Simulation summary

HfGe3Zr4N2 (Fmmm) by DFT (r2SCAN) => formation energy -0.4 eV/atom
barium tin lead oxide Ba2SnPb3O6 (P1) by MACE-MPA-0 (machine-learned potential) => formation energy -1.8 eV/atom
zirconium copper hydride Zr2CuH2 (I4/mmm) by revTPSS (remark: doubtful: it includes the strain energy of another functional's geometry) => formation energy -0.4 eV/atom
ordered MoS0.5Se1.25Te0.25 (P3m1) by DFT (r2SCAN) (remark: doubtful: it includes the strain energy of another functional's geometry) => formation energy -0.5 eV/atom
intermetallic ZrTi2Ru (P4mm) by DFT (PBEsol) => formation energy -0.3 eV/atom
Ca3SeTe2 (Immm) by r2SCAN+rVV10+SOC => formation energy -2.0 eV/atom
HfTa2AsP2 (Amm2) by DFT (r2SCAN) => formation energy -0.9 eV/atom
barium copper selenide Ba2Cu3Se5 (Cmmm) by hybrid DFT (HSE06) => formation energy -0.9 eV/atom
Cu3AsS4 (I-42m) by DFT (LDA) (remark: doubtful: it includes the strain energy of another functional's geometry) => formation energy -0.3 eV/atom; vs observed: Cu3AsS4 (Pmn21): formation enthalpy -172.2 kJ/mol, or -0.2231 eV/atom (powder, 298 K, EMF)
intermetallic BaCuInSn (R3m) by DFT (r2SCAN) => formation energy -0.4 eV/atom
ordered Cs0.5Na0.5ZnP (P-3m1) by vdW-DF => formation energy -0.6 eV/atom
PtTi2S4Se2 (P3m1) by HSE06+D3(BJ) => formation energy -1.1 eV/atom
Al4Ga2PNAs4 (Cm) by MS-PBEl (remark: doubtful: it includes the strain energy of another functional's geometry) => formation energy -0.5 eV/atom
Zn2Cl3Br (Pmm2) by HSE06+D3(BJ) => formation energy -1.3 eV/atom
HfZrSnC (P63mc) by SOGGA => formation energy -0.9 eV/atom
zirconium niobium nitride ZrNbN2 (Pmma) by DFT (PBEsol) => formation energy -1.6 eV/atom
AlZr4SiN2 (P-6m2) by DFT (PBEsol) => formation energy -1.3 eV/atom
Mg2ZnI6 (C2/m) by PET-OMat-S+D3(BJ) (machine-learned potential) => formation energy -1.2 eV/atom
CoPdB2 (Amm2) by RPA@PBEsol (remark: doubtful: it includes the strain energy of another functional's geometry) => formation energy 0.0 eV/atom
lithium copper sulfide LiCuS (P-6m2) by DFT (PBEsol) => formation energy -0.7 eV/atom
cadmium gallium oxide Cd2Ga2O5 (R3m) by SCAN (remark: doubtful: it includes the strain energy of another functional's geometry) => formation energy -1.6 eV/atom
Ta3NbRh4 (I4/mmm) by DFT (PBEsol) => formation energy -0.5 eV/atom
GaRbSbH (P3m1) by SevenNet-l3i5+D3(BJ) (machine-learned potential) => formation energy -0.3 eV/atom
intermetallic Hf2Au3Cu (P4mm) by DFT (LDA) => formation energy -0.5 eV/atom
hafnium molybdenum silicide HfMoSi (Ima2) by PET-OMat-S (machine-learned potential) => formation energy -0.5 eV/atom
intermetallic NbRuIrCo (Pmmm) by MACE-MPA-0 (machine-learned potential) => formation energy -0.3 eV/atom
intermetallic Ni3Ag3Sn2 (P-6m2) by AM05 => formation energy 0.0 eV/atom
TiRb2Cl4Br2 (I4/mmm) by r2SCAN+rVV10 => formation energy -2.1 eV/atom
ZrScPSe (R3m) by PET-MAD-S 1.6 (machine-learned potential) => formation energy -1.6 eV/atom
CoAuIn4 (P4/mmm) by optB88-vdW => formation energy -0.1 eV/atom
intermetallic Mg3Pd3In (R-3m) by r2SCAN+SOC => formation energy -0.6 eV/atom
intermetallic RhPt4Au4 (I4/mmm) by BEEF-vdW => formation energy 0.1 eV/atom